| compound | symmetry | system | theory | remark | result | experiment |
|---|---|---|---|---|---|---|
| HgTlGaSnBr<sub>4</sub> | Cm | - | HSEsol | - | CBM effective mass 0.31 m_0 | - |
| CdI2-type NiO<sub>2</sub> | - | uniaxial strain ε = +1.6% along [1-100] | vdW-DF2 | doubtful: it relaxed to a cell whose proportions differ from the given one's by over 8% | volume per atom 10.7 Å³/atom | - |
| GaAl<sub>2</sub>B<sub>2</sub>N<sub>5</sub> | Cm | - | optB88-vdW | doubtful | CBM effective mass 0.45 m_0 | - |
| CoPdSi | F-43m | lattice parameters set to IrPdSi values | PBEsol+SOC | - | calculated E<sub>g</sub> 0.00 eV | - |
| Li<sub>2</sub>PbBr<sub>4</sub> | C2/m | - | TM | doubtful: it relaxed to a cell whose proportions differ from the given one's by over 8% | volume per atom 28.1 Å³/atom | - |
| Ba<sub>2</sub>ScBiO<sub>6</sub> | R-3 | (0001) plane strained biaxially by +2%, remaining dimensions unchanged | r2SCAN | - | calculated E<sub>g</sub> 2.01 eV | - |
| BSi<sub>2</sub>As | I-42d | -0.5% isotropic strain within the (100) plane | PBEsol | - | volume per atom 16.0 Å³/atom | - |
| NaSmO<sub>2</sub> | I4<sub>1</sub>/amd | - | PBEsol | - | magnetic moment 1.25 Bohr magnetons per atom | - |
| ScPt2In | P63/mmc | - | TM | - | volume per atom 18.5 Å³/atom | - |
| Cs<sub>3</sub>AgAuI | I4/mmm | - | LDA | doubtful: it includes the strain energy of another functional's geometry | energy relative to the composition-weighted average of Cs<sub>3</sub>Au<sub>2</sub>I and Cs<sub>3</sub>Ag<sub>2</sub>I in their P4/mmm forms 1.889 meV atom⁻¹ | - |
| Sr<sub>2</sub>PtO<sub>4</sub> | Cmmm | - | MACE-MPA-0 (machine-learned potential) | - | volume per atom 17.0 Å³/atom | - |
| LiC<sub>2</sub>HO<sub>2</sub> | P-1 | uniaxial strain ε = +1.5% along [100] | PBEsol | - | volume per atom 9.8 Å³/atom | unstrained LiC2HO2 (P-1): volume = 9.79 Å³/atom (120 K, diffraction) |
| CdSbP | C2 | +1% uniaxial strain along [100] | r2SCAN | without LO-TO splitting | highest optical phonon frequency at Γ 419 cm-1 | - |
| GeBiTe2Se | C2 | - | GW (G0W0 from r²SCAN) | - | calculated E<sub>g</sub> 0.88 eV | - |
| CsRb<sub>2</sub>Na<sub>3</sub>Bi<sub>2</sub> | R-3m | - | PBEsol+D3(BJ) | - | wavenumber of the lowest-lying optical phonon at the Brillouin zone centre (negative if imaginary) 27.75 cm-1 | - |
| KMgPCl<sub>6</sub> | P312 | +3.6% isotropic strain within the (10-10) plane | PBEsol | - | wavenumber of the lowest-lying optical phonon at the Brillouin zone centre (negative if imaginary) 51.73 cm-1; relative permittivity ε<sub>r</sub> (electronic contribution, averaged over directions) 3.155; isotropically averaged refractive index n(λ → ∞) 1.776 | - |